* NiAsSe in P213: r2SCAN volume per atom 16.6 A^3/atom [observed: volume = 16.66 Å³/atom (diffraction)]